Crystal  Space group  Case  measured  Method  Remark  Result
Ga4TeSeS2  P3m1  neutral Ga-on-Te antisite, 32-atom cell  -  PBE+D3(BJ)  -  average displacement of first-nearest-neighbor atoms away from the defect site -0.227 Å; maximum host-atom displacement 0.312 Å
Al5 Cu2  P1̄  Sn_Al defect (next to 8 Al and 4 Cu), 1 out of 25  -  LDA  -  a-axis lattice constant 2.738 Å; lattice constant b 6.090 Å; cell length c 6.554 Å; average bond length at the dopant site (12 nearest neighbors) 2.808 Å; lattice volume change on a per-atom basis 1.909 %
Cd1 Mg1 O8 Zn6  Cm  -  -  LDA  -  electron effective mass 0.17 m₀
Pb2SeTe  P4mm  neutral Pb vacancy (next to 2 Se and 4 Te), 32-atom cell, from the pure elements  -  r2SCAN  -  E_f 2.39 eV
Sr2FeO4  I4/mmm  (001) surface, 6.2 Å film  -  PBE  -  surface formation energy 0.52 J m-2
LiNbO3-type lithium tantalate  -  -  band gap 4.7 eV  PW91  -  computed largest energy gap near the Fermi level 3.879 eV; computed gap between the highest occupied and lowest unoccupied levels 3.879 eV
K1 Li1 O6 Ta2  R3  neutral V_O defect (3-fold site), supercell of 30 atoms  -  PBEsol  -  average displacement of first-nearest-neighbor atoms away from the defect site 0.069 Å; maximum host-atom displacement 0.846 Å
Ge3 N8 Si3  Pm  neutral V_N defect (site 6 of 8), supercell of 28 atoms  -  PBEsol  -  average displacement of first-nearest-neighbor atoms away from the defect site -0.052 Å; maximum host-atom displacement 0.193 Å
Sn2GeSeTe2  P3m1  P substituting for Te (next to 3 Ge and 3 Sn), 1 in 8  -  LDA  doubtful: it includes the strain energy of another functional's geometry  energy of substitution 0.73 eV
2H-WS2  P63/mmc  sheet, 3 layers  WS2 (R3m): ionisation energy 5.74 eV (film, 1 layer)  HSE06@PBE  -  E_vac − E_VBM 5.42 eV
Al2 As1 Sb1  P4̄m2  neutral Sb_As defect, vs. pure elements, 32 atoms/cell  -  SCAN  doubtful: it includes the strain energy of another functional's geometry  E_f 0.63 eV
As1 In2 Sb1  P4̄m2  Mg_In defect, 1 out of 16  -  r2SCAN+SOC  doubtful: it includes the strain energy of another functional's geometry  energy of substitution -0.09 eV
Hg1 In1  -  (11-20) film, approximately 7 Å thick, with Ag on the outermost Hg sites  -  PBE  -  work function Φ 3.97 eV
Si2N2O  -  (110) film, about 9 Å thick, with P for the outermost N  -  PBEsol  -  mean nearest-neighbor separation 1.707 Å; z_max − z_min of the atomic positions 9.343 Å; distance from a substituent to the closest unsubstituted atom of the slab 2.103 Å
S3 Se4 Te1 W4  Cm  -  -  r2SCAN+D3(BJ)  -  W–neighbour distance averaged over the 6 closest atoms 2.508 Å
Bi2FeAlO6  R3  neutral Bi vacancy (site 1 of 2), 30-atom cell  -  PBE  -  net spin magnetisation per cell 12 μ_B; maximum spin magnetic moment on a single atom 3.913 μ_B